{"formula": "CoSn2", "sg": "I4/mcm", "case": "point defect As_Co, site fraction 1/8", "xc": "r2SCAN meta-GGA", "lattice constant a [Å]": 6.370, "c-axis length [Å]": 5.578, "⟨d⟩ from the doped site to its 10 NNs [Å]": 2.878, "volume change per atom [%]": 4.717}
{"formula": "L12 VCo3", "case": "point defect Ni_Co, site fraction 1/24", "xc": "r2SCAN meta-GGA", "lattice constant a [Å]": 3.477, "⟨d⟩ from the doped site to its 12 NNs [Å]": 2.467, "volume change per atom [%]": 0.133}
{"formula": "Bi4Sb2S2Te7", "case": "point defect Cd_Bi (site 2 of 4) in a sheet, x_Cd = 25%", "xc": "r2SCAN meta-GGA", "lattice constant a [Å]": 4.197, "height difference Δz between the highest and lowest atoms [Å]": 8.120, "⟨d⟩ from the doped site to its 6 NNs [Å]": 3.224, "relative change in area per atom [%]": -2.088}
{"formula": "Ti5Ga2C3", "sg": "R-3m", "xc": "r2SCAN meta-GGA", "lattice constant a [Å]": 3.074, "c-axis length [Å]": 47.39}
{"formula": "HfS2", "sg": "Fd-3m", "xc": "r2SCAN meta-GGA", "remark": "doubtful", "lattice constant a [Å]": 10.33}
{"formula": "ordered RbCl0.8I0.2", "sg": "C2/m", "xc": "HSE06 hybrid DFT", "lattice constant a [Å]": 15.98, "b lattice parameter [Å]": 4.811, "c-axis length [Å]": 11.85, "ρ_calc [g/cm³]": 2.913, "avg. NN distance rNN [Å]": 3.327, "β (conventional cell) [deg]": 119.4}
{"formula": "Cr2TiNbN4", "sg": "P1", "case": "S substituting for N (site 5 of 8), 1 in 16", "xc": "DFT (PBEsol)", "lattice constant a [Å]": 2.994, "b lattice parameter [Å]": 5.146, "c-axis length [Å]": 9.969, "⟨d⟩ from the doped site to its 6 NNs [Å]": 2.381, "volume change per atom [%]": 2.782}
{"formula": "PtNiCu3", "sg": "C2", "case": "point defect Pd_Ni, site fraction 1/7", "xc": "r2SCAN meta-GGA", "lattice constant a [Å]": 4.435, "b lattice parameter [Å]": 12.97, "c-axis length [Å]": 2.659, "⟨d⟩ from the doped site to its 12 NNs [Å]": 2.610, "volume change per atom [%]": 1.139}
{"formula": "Pd4SiP", "sg": "Fddd", "xc": "r2SCAN meta-GGA", "lattice constant a [Å]": 7.972, "b lattice parameter [Å]": 8.007, "c-axis length [Å]": 11.56}
{"formula": "Zr5Pb3O", "sg": "P63/mcm", "case": "N substituting for O, 1 in 4", "xc": "DFT (PBEsol)", "lattice constant a [Å]": 8.486, "c-axis length [Å]": 5.780, "⟨d⟩ from the doped site to its 6 NNs [Å]": 2.327, "volume change per atom [%]": 0.175}
{"formula": "Pt2Si3", "sg": "P63/mmc", "case": "point defect Pb_Pt, x_Pb = 25%", "xc": "r2SCAN meta-GGA", "lattice constant a [Å]": 3.871, "c-axis length [Å]": 14.18, "⟨d⟩ from the doped site to its 8 NNs [Å]": 3.260, "volume change per atom [%]": 15.71}
{"formula": "Cu3SbS4", "sg": "Pmn21", "case": "point defect Au_Sb, site fraction 1/4", "xc": "r2SCAN meta-GGA", "lattice constant a [Å]": 7.524, "b lattice parameter [Å]": 6.496, "c-axis length [Å]": 6.257, "⟨d⟩ from the doped site to its 4 NNs [Å]": 2.418, "volume change per atom [%]": -1.232}
{"formula": "ScIn2Al2N5", "sg": "Cm", "xc": "r2SCAN meta-GGA", "lattice constant a [Å]": 10.28, "b lattice parameter [Å]": 3.127, "c-axis length [Å]": 7.684}
{"formula": "Ti4O5", "sg": "I4/m", "case": "point defect Cd_Ti, site fraction 1/16", "xc": "r2SCAN meta-GGA", "remark": "doubtful: the cells may differ in a second way, such as a distortion that only some of them made, so their differences needn't come from the stated change", "lattice constant a [Å]": 6.690, "c-axis length [Å]": 4.133, "volume change per atom [%]": 2.604}
{"formula": "ZnGa2O4 spinel", "case": "point defect Hf_Ga, site fraction 1/8", "xc": "r2SCAN meta-GGA", "lattice constant a [Å]": 8.459, "⟨d⟩ from the doped site to its 6 NNs [Å]": 2.085, "volume change per atom [%]": 4.783}
{"formula": "ErPd2Sn", "sg": "Fm-3m", "xc": "DFT (PBEsol)", "lattice constant a [Å]": 6.674, "ρ_calc [g/cm³]": 11.14, "avg. NN distance rNN [Å]": 2.890, "minimum nearest-neighbour distance [Å]": 2.890, "lab value": "a = 6.684 Å (powder X-ray diffraction)"}
{"formula": "NaCl-type CdSe", "case": "point defect Te_Cd, site fraction 1/16", "xc": "DFT (PBEsol)", "lattice constant a [Å]": 5.661, "⟨d⟩ from the doped site to its 6 NNs [Å]": 2.830, "volume change per atom [%]": 1.091}
{"formula": "NiAs-type MgTe", "sg": "P63/mmc", "xc": "r2SCAN meta-GGA", "lattice constant a [Å]": 4.210, "c-axis length [Å]": 6.863}
{"formula": "Sc7CBr12", "sg": "R3", "case": "point defect S_Br (site 3 of 4), site fraction 1/24", "xc": "r2SCAN meta-GGA", "lattice constant a [Å]": 13.72, "c-axis length [Å]": 9.270, "⟨d⟩ from the doped site to its 3 NNs [Å]": 2.550, "volume change per atom [%]": -0.910}
{"formula": "MgV5Ru6", "case": "(001) film, about 13 Å thick ({110} on the underlying cubic axes)", "xc": "DFT (PBEsol)", "lattice constant a [Å]": 4.219, "b lattice parameter [Å]": 5.969, "avg. NN distance rNN [Å]": 2.515, "height difference Δz between the highest and lowest atoms [Å]": 10.68}
{"formula": "MoRh4", "sg": "C2/m", "xc": "r2SCAN meta-GGA", "lattice constant a [Å]": 8.546, "b lattice parameter [Å]": 3.837, "c-axis length [Å]": 6.043}
{"formula": "AgCuIn4", "sg": "Fmmm", "case": "point defect Zn_Cu, site fraction 1/4", "xc": "r2SCAN meta-GGA", "lattice constant a [Å]": 9.555, "b lattice parameter [Å]": 9.594, "c-axis length [Å]": 11.22, "⟨d⟩ from the doped site to its 10 NNs [Å]": 2.882, "volume change per atom [%]": 1.217}
{"formula": "In5SnSb3Te", "sg": "P1", "xc": "r2SCAN meta-GGA", "lattice constant a [Å]": 6.593, "b lattice parameter [Å]": 8.067, "c-axis length [Å]": 8.076, "ρ_calc [g/cm³]": 5.499, "avg. NN distance rNN [Å]": 2.822, "average distance between Sb and its 4 nearest neighbours [Å]": 2.844}
{"formula": "Pb2HfNbO6", "sg": "I4mm", "xc": "r2SCAN meta-GGA", "lattice constant a [Å]": 5.809, "c-axis length [Å]": 8.183}